Compound	Symmetry	Case	Theory	Remark	Volume [Å³ per atom]	experiment
β-W	-	-1% uniaxial deformation along [111]	EAM (force field)	-	15.2	unstrained W (Pm-3n): volume 16.42 Å³/atom (diffraction)
ZrPtNi3Pd	No. 8	ordered Cm structure with 42% unlike-atom pairs	EAM (force field)	-	13.9	-
Hf5W2	R-3m	-	PBEsol	-	19.4	-
ZrNiSi3	No. 65	-	r2SCAN+rVV10	-	14.9	-
SrIn	No. 221	-	r2SCAN+D3(BJ)-ATM	-	32.9	-
MnMo5	No. 65	-	r2SCAN+rVV10	not the ground state	15.2	-
TiAlB4	No. 191	under biaxial strain of +1.5% in the (11-20) plane	CHGNet 0.3.0 (machine-learned potential)	-	8.7	-
InGa4P4Sb	No. 44	-	HSE06	-	22.8	-
Na2ZnSiSe4	I-4	at 6 GPa	PET-OMAD-S+D3(BJ) (machine-learned potential)	-	20.1	-
rhombohedral double perovskite Ba2BiTaO6	-	-	MACE-MPA-0 (machine-learned potential)	-	16.3	-
Ba2MgAs2	No. 36	-	PET-OMat-S (machine-learned potential)	-	33.5	-
Sr3Mg2Cu2As4	No. 164	-	r2SCAN	-	23.5	-
LuF3	No. 221	-1.2% uniaxial deformation along [001]	r2SCAN+D4	-	19.3	-
Hf4InGa	No. 12	-	PBEsol	-	20.1	-
Ti2Ir	No. 227	-	r2SCAN	-	16.4	-
Cd5Se4Te	No. 160	-	SevenNet-0 (machine-learned potential)	-	31.1	-
Cu2Ge3	P63/mmc	-	HSEsol	-	15.9	-
ZrPtSi	Pnma	+3.6% uniaxial strain along [100]	r2SCAN+SOC	-	16.6	unstrained ZrPtSi (Pnma): volume 16.17 Å³/atom (295 K, diffraction)
CrPdAu6	C2/m	-	r2SCAN	-	16.9	-
SmOF	R-3m	-	PBEsol	-	13.9	-
Ni2AuIn	No. 225	-	r2SCAN	-	14.4	-
Li2BaCrO4	I-42m	spins parallel	LDA	-	12.3	-
Ru4Rh2NiAl7	No. 12	9 GPa	MACE-MPA-0 (machine-learned potential)	-	12.8	-
TaCoIrAl5	No. 3	P2 atomic arrangement	r2SCAN	-	14.4	-